Relaxed structures from a DFT study of I on Ge's site in Ge (Fd-3m)

They can include metastable forms and reference structures, such as a clean host or a free molecule. Learned potentials proposed many of the starting structures, and made any amorphous part.

A periodic cell (Ge53I, charge -1), relaxed in r2SCAN:
54
Lattice="8.5147 -8.5147 0 8.5147 0 8.5147 0 -8.5147 8.5147" pbc="T T T"
Ge 4.909 -3.576 2.131
Ge 7.609 -6.205 2.287
Ge 2.274 -0.876 2.276
Ge 9.153 -10.664 3.523
Ge 6.338 -7.854 3.526
Ge 3.495 -4.994 3.572
Ge 7.765 -9.241 4.93
Ge 10.608 -6.398 4.909
Ge 4.936 -6.425 4.958
Ge 2.065 -3.554 4.954
Ge 7.778 -3.507 4.968
Ge 4.981 -0.711 4.961
Ge 9.193 -7.814 6.348
Ge 9.116 -13.48 6.366
Ge 6.336 -10.668 6.361
Ge 12.048 -10.65 6.352
Ge 3.517 -7.884 6.364
Ge 6.352 -4.956 6.359
Ge 2.82 -5.664 7.026
Ge 13.434 -6.428 7.734
Ge 10.58 -3.576 7.734
Ge 7.735 -12.067 7.787
Ge 4.934 -9.267 7.782
Ge 10.617 -9.232 7.759
Ge 7.774 -6.39 7.759
Ge 5.032 -3.453 7.789
Ge 7.991 -0.501 7.863
Ge 14.988 -10.531 9.125
Ge 6.28 -13.487 9.179
Ge 12.137 -13.377 9.202
Ge 3.516 -10.721 9.175
Ge 9.183 -10.643 9.192
Ge 6.36 -7.824 9.19
Ge 12.027 -7.812 9.205
Ge 9.194 -4.981 9.205
I 9.837 -15.666 9.565
Ge 10.636 -12.03 10.603
Ge 7.778 -9.226 10.621
Ge 13.476 -9.248 10.567
Ge 4.97 -6.369 10.596
Ge 10.607 -6.4 10.624
Ge 7.759 -3.529 10.564
Ge 14.89 -13.478 12.021
Ge 6.355 -10.651 12.038
Ge 12.042 -10.629 12.028
Ge 12.118 -16.31 12.078
Ge 9.212 -13.398 12.087
Ge 9.19 -7.813 12.063
Ge 13.446 -12.076 13.425
Ge 10.607 -9.265 13.455
Ge 7.74 -6.393 13.454
Ge 14.91 -16.375 14.918
Ge 12.026 -13.499 14.855
Ge 9.145 -10.613 14.926

A periodic cell (Ge53I, charge +2, atomic moments summing to 0.5 μB), relaxed in r2SCAN:
54
Lattice="8.5147 -8.5147 0 8.5147 0 8.5147 0 -8.5147 8.5147" pbc="T T T"
Ge 4.971 -3.54 2.142
Ge 7.565 -6.136 2.342
Ge 2.38 -0.949 2.345
Ge 3.541 -4.969 3.536
Ge 9.193 -10.673 3.58
Ge 6.351 -7.836 3.584
Ge 7.81 -9.22 4.98
Ge 4.97 -6.361 4.958
Ge 10.639 -6.389 4.982
Ge 2.151 -3.541 4.955
Ge 7.788 -3.544 4.959
Ge 4.967 -0.723 4.957
Ge 9.186 -13.437 6.34
Ge 3.59 -7.841 6.348
Ge 6.386 -10.643 6.394
Ge 12.06 -10.631 6.391
Ge 9.225 -7.803 6.396
Ge 6.398 -4.969 6.395
Ge 2.341 -6.169 7.591
Ge 7.583 -0.925 7.58
Ge 7.81 -12.045 7.809
Ge 4.988 -9.219 7.811
Ge 10.641 -9.222 7.795
Ge 7.81 -6.388 7.798
Ge 13.464 -6.389 7.814
Ge 10.642 -3.564 7.811
Ge 4.968 -3.546 7.78
I 9.218 -16.313 9.152
Ge 6.341 -13.433 9.2
Ge 3.593 -10.682 9.2
Ge 9.228 -10.629 9.223
Ge 6.401 -7.8 9.226
Ge 12.049 -7.806 9.224
Ge 9.221 -4.972 9.225
Ge 12.102 -13.444 9.296
Ge 14.868 -10.673 9.294
Ge 10.633 -12.032 10.643
Ge 7.808 -9.224 10.627
Ge 13.45 -9.213 10.646
Ge 4.999 -6.394 10.645
Ge 10.644 -6.383 10.625
Ge 7.813 -3.575 10.647
Ge 9.227 -7.802 12.04
Ge 12.099 -16.281 12.099
Ge 14.896 -13.474 12.089
Ge 9.259 -13.441 12.103
Ge 6.398 -10.628 12.057
Ge 12.067 -10.647 12.088
Ge 7.817 -6.396 13.449
Ge 13.481 -12.062 13.495
Ge 10.634 -9.211 13.452
Ge 14.861 -16.275 14.86
Ge 12.065 -13.48 14.91
Ge 9.266 -10.678 14.864

A periodic cell (Ge53I, atomic moments summing to 0.5 μB), relaxed in r2SCAN:
54
Lattice="8.5147 -8.5147 0 8.5147 0 8.5147 0 -8.5147 8.5147" pbc="T T T"
Ge 4.952 -3.567 2.124
Ge 7.502 -6.122 2.348
Ge 2.383 -1.018 2.344
Ge 3.527 -4.989 3.549
Ge 9.169 -10.717 3.56
Ge 6.319 -7.859 3.559
Ge 10.606 -6.426 4.916
Ge 7.79 -9.244 4.952
Ge 4.951 -6.398 4.969
Ge 2.117 -3.57 4.97
Ge 7.808 -3.495 4.993
Ge 5.01 -0.713 4.986
Ge 9.149 -13.489 6.337
Ge 3.538 -7.871 6.34
Ge 6.358 -10.668 6.374
Ge 12.063 -10.649 6.37
Ge 9.204 -7.824 6.379
Ge 6.384 -4.964 6.372
Ge 2.363 -6.145 7.554
Ge 7.779 -12.074 7.796
Ge 4.955 -9.248 7.798
Ge 10.632 -9.243 7.778
Ge 7.79 -6.398 7.78
Ge 13.437 -6.437 7.751
Ge 10.594 -3.588 7.753
Ge 5.029 -3.486 7.772
Ge 7.96 -0.547 7.895
Ge 6.287 -13.478 9.168
Ge 12.159 -13.385 9.199
Ge 3.555 -10.742 9.171
Ge 9.205 -10.65 9.21
Ge 14.974 -10.571 9.165
Ge 6.377 -7.822 9.211
Ge 12.033 -7.821 9.222
Ge 9.208 -4.994 9.222
I 9.707 -15.821 9.77
Ge 10.631 -12.066 10.61
Ge 13.465 -9.261 10.592
Ge 7.789 -9.241 10.626
Ge 4.961 -6.4 10.61
Ge 10.622 -6.408 10.639
Ge 7.766 -3.569 10.592
Ge 14.879 -13.499 12.049
Ge 12.126 -16.344 12.104
Ge 9.207 -13.414 12.111
Ge 6.376 -10.652 12.063
Ge 12.044 -10.657 12.051
Ge 9.2 -7.824 12.065
Ge 13.454 -12.088 13.459
Ge 10.594 -9.279 13.464
Ge 7.742 -6.433 13.462
Ge 12.021 -13.52 14.864
Ge 14.922 -16.384 14.956
Ge 9.159 -10.61 14.965
